{"compound": "In3GaSe3S", "system": "ultrathin sheet, -1.5% equibiaxial in-plane strain", "method": "MS2", "remark": "doubtful", "hole mass (harmonic mean over directions) [m_e]": 4.012}
{"compound": "In6P5As", "space_group": "C222", "method": "GGA-PBEsol", "mean electron mass [m_e]": 0.03}
{"compound": "wurtzite GaP", "space_group": "P63mc", "system": "uniaxial [0001] strain of -2.4%", "expt.": "GaP (P63mc): band gap = 2.19 eV (nanostructure, film, 10 K, photoluminescence excitation)", "method": "r²SCAN", "calculated smallest direct gap [eV]": 1.482}
{"compound": "Mn6InGaC2", "space_group": "P4/mmm", "method": "SevenNet-0 (machine-learned potential)", "volume [Å³/atom]": 11.6}
{"compound": "Sr4AuInN2", "space_group": "Amm2", "system": "uniaxial [100] strain of +2.4%", "method": "GGA-PBEsol", "lattice constant a [Å]": 5.355, "lattice constant b [Å]": 3.704, "lattice constant c [Å]": 19.68, "density [g/cm³]": 5.872, "mean distance to the nearest neighbour [Å]": 2.634, "shortest distance from In to its first shell of neighbours [Å]": 2.927}
{"compound": "RuCo3Si4", "space_group": "R3", "system": "biaxially strained by +1% in the (0001) plane", "method": "GGA-PBEsol", "strain normal to the (0001) plane [%]": -0.806}
{"compound": "Hf6TaSi7", "space_group": "C2/m", "method": "PET-OMat-S (machine-learned potential)", "bulk modulus [GPa]": 119}
{"compound": "MnTe2", "space_group": "Pa-3", "method": "r²SCAN", "net moment [μB/atom]": 1.11}
{"compound": "Ta2Al3C4", "space_group": "P63/mmc", "method": "revPBE", "remark": "doubtful: it includes the strain energy of another functional's geometry", "energy of formation [eV/atom]": -0.30}
{"compound": "HfTiGe2", "space_group": "Pmma", "system": "+1% biaxial strain in the (001) plane", "method": "GGA-PBEsol", "lattice constant a [Å]": 7.654, "lattice constant b [Å]": 3.832, "lattice constant c [Å]": 4.652, "density [g/cm³]": 9.046, "mean distance to the nearest neighbour [Å]": 2.708, "shortest distance from Hf to its first shell of neighbours [Å]": 2.708}
{"compound": "NaTiNBr", "space_group": "R3m", "system": "biaxially strained by +3% in the (0001) plane", "method": "GGA-PBEsol", "volume [Å³/atom]": 16.6}
{"compound": "ZrTiWSi6", "space_group": "P2", "system": "biaxially strained by +1.5% in the (001) plane", "method": "rev-vdW-DF2", "density of states within about 0.2 eV of the Fermi level [states/eV per atom]": 0.266}
{"compound": "Co4GeSi3", "space_group": "R3", "system": "uniaxial [1-100] strain of -1%", "method": "optB88-vdW", "calculated band gap [eV]": 0.00}
{"compound": "Zn2SiO4 phase II", "system": "biaxially strained by -0.75% in the (001) plane", "method": "r²SCAN", "mean electron mass [m_e]": 0.35}
{"compound": "PdNi6", "space_group": "Immm", "system": "biaxially strained by +1.6% in the (010) plane", "method": "GGA-PBEsol", "volume [Å³/atom]": 11.2}
{"compound": "alpha-Al2O3", "space_group": "R-3c", "system": "at 10 GPa", "expt.": "Al2O3 (R-3c) at ambient pressure: band gap = 8.8 eV", "method": "GGA-PBE", "calculated smallest direct gap [eV]": 6.598}